GGA-PBE predicts that an atomically thin sheet of NbVS2Se2 (remark: doubtful) has a workfunction of 5.39 eV.

rVV10 gives a sheet of PdTaNbSe6 (Cm) (1 layer) a workfunction of 5.30 eV.

r²SCAN predicts that the (311) face of Co-Cu compound CoCu2 (Fm-3m) (film thickness 8.2 Å) (remark: doubtful: the cells may differ in a second way, such as a distortion that only some of them made, so their differences needn't come from the stated change) has a workfunction of 4.29 eV.

r²SCAN predicts that B2 LiAg(110) surface (film thickness 13.4 Å) has a workfunction of 3.48 eV.

GGA-PBEsol predicts that the (110) surface of zinc-blende GaBi (F-43m) (11.2 Å film) has a workfunction of 4.04 eV.

PBE+D3(BJ) predicts that a sheet of WTe2 (Pmn21) (2 layers) (remark: doubtful: the result may have an error that comes from the set-up or the analysis) has a workfunction of 4.38 eV. Experimentally, WTe2 (Pmn21) has a work function of 4.9 eV ((001) face, laser ARPES).

r²SCAN gives the (100) face of vanadium dioxide(R) (film thickness 9.1 Å) a workfunction of 5.96 eV. In the lab, VO2 (P21/c) shows a work function of 4.81 eV.

GGA-PBEsol gives the (010) surface of WP2 (Cmc21) (5.6 Å film) a workfunction of 5.06 eV.

GGA-PBEsol predicts that tantalum diarsenide(100) surface (C2/m) (film thickness 8.1 Å) has a workfunction of 4.69 eV.

GGA-PBE predicts that bcc tungsten(311) surface (film thickness 6.7 Å) has a workfunction of 4.18 eV. In experiments on it, the work function is 4.5 eV (bcc, single crystal, (311) face, probe-hole field emission microscopy).

vdW-DF-cx gives an atomically thin sheet of β-Bi2Pd (2 layers thick) a workfunction of 3.76 eV.

GGA-PBE gives TiGeSi(110) surface (F222) (film thickness 8.5 Å) a workfunction of 4.00 eV.

r²SCAN gives beta-gold monoselenide(010) surface (film thickness 5.6 Å) a workfunction of 4.85 eV.

GGA-PBEsol predicts that a (001)-oriented slab of titanium disilicide (around 8 angstroms thick, outermost titanium swapped out for hafnium) has a workfunction of 3.65 eV.

r2SCAN+SOC predicts that the (11-20) face of yttrium aluminum silicide (YAl2Si2) (P-3m1) (film thickness 4.2 Å) has a workfunction of 3.97 eV.

GGA-PBE gives the (10-10) face of tantalum molybdenum nitride (TaMoN2) (P-3m1) (film thickness 7.5 Å) a workfunction of 4.42 eV.

optB88-vdW predicts that the (001) surface of Ta2C (Fd-3m) (6.6 Å film) has a workfunction of 4.38 eV.

RPBE gives an atomically thin sheet of zirconium tin telluride (ZrSnTe4) (P2/m) (2 layers thick) a workfunction of 4.92 eV.

r²SCAN predicts that the (110) surface of zinc-blende BP (F-43m) (4.8 Å film) has a workfunction of 6.05 eV.

r²SCAN predicts that Al2CS(11-20) surface (R3m) (film thickness 8.5 Å) has a workfunction of 4.03 eV.

r²SCAN predicts that an atomically thin sheet of platinum telluride (PtTe) (R-3m) (3 layers thick) has a workfunction of 4.70 eV.

GGA-PBEsol predicts that the (0001) surface of Mo3TlTe3 (P63/m) (4.6 Å film) has a workfunction of 4.55 eV.

GGA-PBEsol predicts that the (001) face of Ni-Ga compound Ni3Ga4 (C2/m) (film thickness 9.1 Å) has a workfunction of 4.51 eV.

GGA-PBEsol gives the (11-20) face of iron cobalt silicide (FeCoSi4) (R-3m) (film thickness 5.6 Å) (remark: doubtful) a workfunction of 4.89 eV.

GGA-PBEsol predicts that the (110) face of Ru-Ni-Al compound RuNiAl2 (P4/mmm) (film thickness 8.4 Å) has a workfunction of 4.89 eV.

r²SCAN predicts that beta-molybdenum monoboride(001) surface (film thickness 6.1 Å) has a workfunction of 4.22 eV.

GGA-PBE gives tantalum metal(001) surface (Im-3m) (film thickness 16.6 Å) a workfunction of 3.82 eV. When it is measured, the work function is 4.15 eV (single crystal, (001) face).

RPBE predicts that a (001)-oriented slab of Ag-In compound Ag2In5 (around 7 Å thick, {210} surface in the parent cubic setting) has a workfunction of 3.97 eV.

LDA predicts that the (11-20) surface of RuIr (P-6m2) (8.1 Å film) has a workfunction of 5.11 eV.

GGA-PBEsol gives the (010) face of scandium cobalt silicide (ScCoSi) (Pnma) (film thickness 7.9 Å) a workfunction of 4.19 eV.

GGA-PBE gives ordered W0.5Mo0.5Si2(010) surface (Cmmm) (film thickness 7.9 Å) a workfunction of 4.43 eV.

HSE predicts that the (110) face of Nb-Bi compound NbBi (I41md) (film thickness 5.5 Å) has a workfunction of 4.40 eV.